Computed values

Compound, Space group, Method, Result, experiment
rock-salt ScN, Fm-3m, DFT-PBE, bulk modulus 200 GPa, "bulk modulus 221 GPa (powder, synchrotron XRD in a diamond anvil cell to 53.9 GPa)"
CaZn2O3, No. 139, DFT-r2SCAN, formation energy -2.05 eV per atom, -